First-principles data

Compound & Symmetry & Case & experiment & Method & Volume [Å³ per atom] \\
\hline
TaV2 & Cmmm & +1.6% uniaxial strain parallel to [100] & unstrained TaV2 (Fd-3m): volume 15.29 Å³/atom (diffraction) & GGA-PBEsol & 14.7 \\
Pb3Be3S2Se4 & Cm & +1.5% uniaxial strain parallel to [010] & - & PET-OMAD-S (machine-learned potential) & 24.4 \\
ordered Sn0.5Si0.125Ge0.375 & R3m & +1.5% uniaxial strain parallel to [0001] & - & GGA-PBEsol & 28.4 \\
NbO2 & Fmm2 & - & NbO2 (I41/a): volume 11.69 Å³/atom (diffraction) & LDA & 12.0 \\
Sc2GaSb & Cmcm & - & - & CHGNet 0.3.0 (machine-learned potential) & 22.9 \\
monoclinic In2Ge2O7 & - & - & volume 12.73 Å³/atom (300 K, diffraction) & LDA & 12.8 \\
lonsdaleite Si & - & - & Si (Fd-3m): volume 20.02 Å³/atom (298 K, diffraction) & Tersoff (force field) & 20.0 \\
Cs2PdS2 & Cmc21 & under biaxial strain of -3.6% in the (100) plane & - & r²SCAN & 28.6 \\
Ga3B3As4Sb2 & P3m1 & - & - & PET-MAD-S 1.6 (machine-learned potential) & 19.6 \\
1T-TaS2 & P-3m1 & -2.25% uniaxial strain along [11-20] & unstrained TaS2 (Fmm2): volume 35.06 Å³/atom (diffraction) & rev-vdW-DF2 & 18.8 \\
SrCdS2O8 & R-3 & - & - & r²SCAN & 12.5 \\
Ag4Co & Ibam & -0.75% uniaxial strain parallel to [100] & - & EAM (force field) & 16.6 \\
ordered Ga0.5In0.5As & Pmc21 & - & - & HSE12s & 25.5 \\
Ba3Ge4 & Cmmm & - & volume 31.12 Å³/atom (diffraction) & PET-MAD-S 1.6 (machine-learned potential) & 31.3 \\
Hf2TiSiO8 & P2/m & P = 6 GPa & - & r²SCAN & 10.5 \\
BiN2F5 & Immm & +1.5% biaxial strain in the (100) plane & - & r2SCAN+D3(BJ) & 17.5 \\